L12 ZnPt3 [Pm-3m], on the lattice of NiPt3; r²SCAN; mean density of states in a window of roughly ±0.4 eV centred on E_F: 0.728 states/eV per atom
tetragonal barium titanate [#87], (001) biaxial strain, ε = -1%; r²SCAN; a-axis length: 12.47 Å; cell parameter along the c axis: 3.874 Å; ρ_calc: 5.138 g/cm³; mean nearest-neighbor separation: 1.976 Å; minimum distance from O to its nearest neighbors: 1.803 Å; maximum first-shell O–neighbour separation r_max: 1.995 Å; vs measured: unstrained BaTiO3 (perovskite, P4mm): density = 6 g/cm³ (approximate)
monoclinic Ni3Cu3Sn2 [#6]; MACE-MPA-0 (machine-learned potential); K_0: 131 GPa
rhombohedral alumina [#148], +1% axial strain in the [0001] direction; rigid-ion Morse (force field); strain energy E_s: 0.876 meV per atom; uniaxial stress σ (positive in tension): 3.245 GPa
cubic RuFe [#221]; LAK (remark: doubtful: it includes the strain energy of another functional's geometry); total-energy difference E − E_Cmmm: -44.50 meV per atom
trigonal ScInN2 [#164]; rSCAN; hole effective mass (harmonic mean over directions): 0.439 m0
W3TeO12 [Pmmm]; GGA-PBEsol (remark: doubtful: it includes the strain energy of another functional's geometry); enthalpy of formation: -1.8 eV atom⁻¹
cubic Pd3Ir [#221]; SevenNet-l3i5 (machine-learned potential) (remark: without LO-TO splitting); ω_max(Γ): 191 cm-1
cubic Cs2GeI6 [#225]; GGA-PBEsol; mean atomic volume: 40 Å3/atom
cubic double perovskite Cs2NaBiI6, +1.5% (111) biaxial strain, out-of-plane dimension fixed; PET-MAD-S 1.6 (machine-learned potential); strain energy E_s: 1.952 meV per atom; average in-plane normal stress (+ tensile, − compressive): 0.416 GPa
Sm3V2Se6S2 [R-3c]; GGA-PBE; a-axis length: 8.914 Å; cell parameter along the c axis: 27.90 Å
tetragonal Ba3Hf2SnO9 [#123], P = 4 GPa; r²SCAN; calculated bandgap energy: 3.7 eV
trigonal SnSSe [#164]; PBE+D3(BJ); min. optical phonon freq. at Γ (imag. as negative): 28.14 cm-1
rhombohedral strontium zirconate [#160]; HSE; calculated bandgap energy: 5.0 eV
trigonal Ti2YScO6 [#156]; SCAN; mean density of states in a window of roughly ±0.2 eV centred on E_F: 0.359 states/eV per atom; spin polarisation near the Fermi level: 99.99 %; max. atomic spin moment m_s: 0.956 μB
orthorhombic Hf3TiO8 [#38]; LDA; mean atomic volume: 10 Å3/atom
monoclinic SnSi3S8 [#5], [010], [001] shear strain component = +5.4%; HSE; calculated smallest valence-to-conduction band gap at the same k-point: 3.319 eV
monoclinic Sc3InAl2N6 [#5], -3% strain along [001], no Poisson relaxation; GGA-PBEsol; hole effective mass (harmonic mean over directions): 0.520 m0; strain energy E_s: 13.91 meV per atom; uniaxial stress σ (positive in tension): -14.23 GPa
trigonal Tl3Al3P3SbAs2 [#157], P = 4 GPa; GGA-PBEsol; calculated smallest valence-to-conduction band gap at the same k-point: 0.277 eV
monoclinic Nb4AsP3 [#9], Cc ordering, 50% unlike pairs; PET-MAD-S 1.6 (machine-learned potential); mean atomic volume: 16 Å3/atom
NdCd [Pm-3m], +2% biaxial strain in the (110) plane, other dimensions held; GGA-PBEsol; magnetic moment per atom: 1.9 Bohr magnetons per atom
InTe, sheet, +1% biaxial strain in its plane; GGA-PBEsol; calculated smallest valence-to-conduction band gap at the same k-point: 1.219 eV
orthorhombic Na2Bi2S3Se [#44], -2.4% axial strain in the [010] direction; GGA-PBE; a-axis length: 5.748 Å; lattice constant b: 5.656 Å; cell parameter along the c axis: 12.02 Å; ρ_calc: 5.433 g/cm³; mean nearest-neighbor separation: 2.822 Å; minimum distance from Na to its nearest neighbors: 2.830 Å
rhombohedral SiSn [#160]; LDA; mean density of states in a window of roughly ±0.4 eV centred on E_F: 0.147 states/eV per atom
monoclinic ZrGeSiN4 [#8]; r²SCAN; enthalpy of formation: -0.7 eV atom⁻¹
orthorhombic iron digermanide [#69]; GGA-PBEsol; mean density of states in a window of roughly ±0.4 eV centred on E_F: 0.472 states/eV per atom; max. atomic spin moment m_s: 1.266 μB; vs measured: FeGe2 (I4/mcm): ordered moment = 1.2 μB (for Fe)
orthorhombic Co5Ni3Si2Ge2 [#25]; PET-OMat-S (machine-learned potential); min. optical phonon freq. at Γ (imag. as negative): -92.48 cm-1
delta-Ni3Sb; LAK (remark: doubtful: it includes the strain energy of another functional's geometry); enthalpy of formation: 0.0 eV atom⁻¹; vs measured: formation enthalpy = -75.3 kJ/mol (δ)
orthorhombic NbW [#65], +0.75% axial strain in the [010] direction; GGA-PBEsol; mean density of states in a window of roughly ±0.2 eV centred on E_F: 0.613 states/eV per atom; average v_F: 7.630 10⁵ m/s; strain energy E_s: 0.516 meV per atom; uniaxial stress σ (positive in tension): 1.429 GPa
orthorhombic KScZr2O6 [#38], at the lattice parameters of KScTi2O6; GGA-PBEsol; hole effective mass (harmonic mean over directions): 1.580 m0
monoclinic Al2B3N5 [#5], (001) biaxial strain, ε = +1.5%; GGA-PBEsol; maximum first-shell Al–neighbour separation r_max: 1.872 Å; ε_⊥ (normal to the (001) plane): -0.841 %
CdCrO2 [P4/mmm]; rev-vdW-DF2 (remark: not the ground state); calculated bandgap energy: 0.0 eV